Ba5Fe4S11 (Pmn21): calculated and measured properties

Volume. Calculations give 25.67 Å³/atom with r2SCAN+rVV10. Experiment gives 25.83 Å³/atom (diffraction).